Compound; Symmetry; System; observed; Theory; Remark; Result
triclinic Ta₂Bi₄O₁₁; P1̄, No. 2; -; -; HSE06 hybrid DFT; -; "calculated widest gap near the Fermi level 4.111 eV; calculated gap between filled and empty levels 4.111 eV"
monoclinic Ga₆NPAs₄; Cm, No. 8; -; -; B3LYP; doubtful; "calculated widest gap near the Fermi level 0.334 eV; calculated gap between filled and empty levels 0.334 eV"
monoclinic Al₅As₂Sb₃; Cm, No. 8; substitutional P on the As site (P_{As}) (site 1 of 2), substitution level 1/6; -; HSE06 hybrid DFT; -; "calculated widest gap near the Fermi level 1.641 eV; calculated gap between filled and empty levels 1.641 eV"
monoclinic tantalum(IV) chloride; C2/m, No. 12; -; -; HISS; -; "calculated widest gap near the Fermi level 2.546 eV; calculated gap between filled and empty levels 2.546 eV"
orthorhombic SnGe₆Si; Amm2, No. 38; -; -; HSE06 hybrid DFT; -; "calculated widest gap near the Fermi level 0.256 eV; calculated gap between filled and empty levels 0.256 eV"
monoclinic Pb₄SSe₂Te; P2/m, No. 10; neutral Se-on-S antisite (Se_{S}), supercell of 32 atoms; -; HSE06 hybrid DFT; -; "calculated widest gap near the Fermi level 0.606 eV; calculated gap between filled and empty levels 0.606 eV"
MgCdZnO3; C2/m; neutral Zn-on-Cd antisite, 36-atom cell; -; r2SCAN meta-GGA; -; "calculated widest gap near the Fermi level 1.265 eV; calculated gap between filled and empty levels 1.265 eV"
trigonal CrSrLiF₆; P312, No. 149; neutral Cr interstitial (Crᵢ), supercell of 27 atoms; -; DD-RSH-CAM; doubtful; calculated widest gap near the Fermi level 5.749 eV
Ga3Al4As7; I-4m2; -; -; CAM-B3LYP; -; "calculated widest gap near the Fermi level 4.422 eV; calculated gap between filled and empty levels 4.422 eV"
monoclinic AlGa₅AsSb₅; Pm, No. 6; neutral Al-on-Ga antisite (Al_{Ga}) (site 1 of 5), supercell of 24 atoms; -; Hartree-Fock; -; "calculated widest gap near the Fermi level 5.859 eV; calculated gap between filled and empty levels 5.859 eV"
orthorhombic GaHg₂CsTe₄; I222, No. 23; substitutional P on the Te site (P_{Te}), substitution level 1/16; -; DD-r²SCANH; -; "calculated widest gap near the Fermi level 1.873 eV; calculated gap between filled and empty levels 1.873 eV; net spin moment of the cell 1 μB; largest spin moment on one atom 0.368 μB"
beta-GaS; P63/mmc; Mn substituting for Ga, 1 in 16; undoped GaS (P63/mmc): band gap 2.5 eV; RS-DDH; -; "calculated widest gap near the Fermi level 1.192 eV; calculated gap between filled and empty levels 0.834 eV; net spin moment of the cell 4 μB; largest spin moment on one atom 4.074 μB"
BiNbO4; P-1; -; band gap 3.36 eV (powder, diffuse reflectance); HSE06 hybrid DFT; -; "calculated widest gap near the Fermi level 3.681 eV; calculated gap between filled and empty levels 3.681 eV"
orthorhombic lanthanum orthotantalate; -; substitutional Bi on the Ta site (Bi_{Ta}), substitution level 1/4; -; r2SCAN meta-GGA; -; "calculated widest gap near the Fermi level 2.672 eV; calculated gap between filled and empty levels 2.672 eV"
triclinic TiSnO₃; P1̄, No. 2; substitutional vanadium on the Ti site, substitution level 1/6; undoped TiSnO3 (R-3): band gap 1.82 eV (powder, diffuse reflectance); DD-PBE0; -; "calculated widest gap near the Fermi level 1.567 eV; calculated gap between filled and empty levels 1.567 eV; net spin moment of the cell 1 μB; largest spin moment on one atom 0.810 μB"
rhombohedral Zn₂CdBe₂Se₅; R3m, No. 160; neutral Be interstitial (Beᵢ), supercell of 40 atoms; -; HLE16; -; "calculated widest gap near the Fermi level 1.271 eV; calculated gap between filled and empty levels 0.968 eV"
AcOH; R-3m; -; -; HISS; -; "calculated widest gap near the Fermi level 4.888 eV; calculated gap between filled and empty levels 4.888 eV"
Ga3Al4P4As3; R3m; -; -; GW (G₀W₀@r²SCAN); -; "calculated widest gap near the Fermi level 1.858 eV; calculated gap between filled and empty levels 1.858 eV"
MgHg5SeTe5; P1; -; -; HSE06 hybrid DFT; -; "calculated widest gap near the Fermi level 0.203 eV; calculated gap between filled and empty levels 0.203 eV"
Pb7Se6Te; R-3m; neutral Pb vacancy (site 3 of 4), 42-atom cell; -; HSE06 hybrid DFT; -; "calculated widest gap near the Fermi level 1.032 eV; calculated gap between filled and empty levels 0.000 eV"
monoclinic TiSi₂C₃; Cm, No. 8; neutral Ti monovacancy (V_{Ti}) (site 2 of 2), supercell of 48 atoms; -; HSE06 hybrid DFT; -; "calculated widest gap near the Fermi level 1.331 eV; calculated gap between filled and empty levels 1.331 eV"
monoclinic GeSi₂; P2/m, No. 10; substitutional B on the Si site (B_{Si}) (next to 4 Si), 6.25% B doping; -; HSE06 hybrid DFT; -; "calculated widest gap near the Fermi level 0.863 eV; calculated gap between filled and empty levels 0.000 eV"
trigonal Zr₃Si₅C₈; P3m1, No. 156; substitutional As on the C site (As_{C}) (site 5 of 8), substitution level 1/24; -; DFT-LDA; doubtful: the moment doesn't fit the electron count, so bands are partly filled on this k-mesh; "calculated widest gap near the Fermi level 0.759 eV; calculated gap between filled and empty levels 0.000 eV"
orthorhombic PtCs₂SSe; Imm2, No. 44; neutral S-on-Se antisite (S_{Se}), supercell of 35 atoms; -; MS-PBEl; -; "calculated widest gap near the Fermi level 1.376 eV; calculated gap between filled and empty levels 1.376 eV"